NaMn(SCN)3·3H2O (P-3): theory against experiment

Volume: calculated: r2SCAN+rVV10 13.2 Å³/atom | measured: 14.11 Å³/atom (diffraction)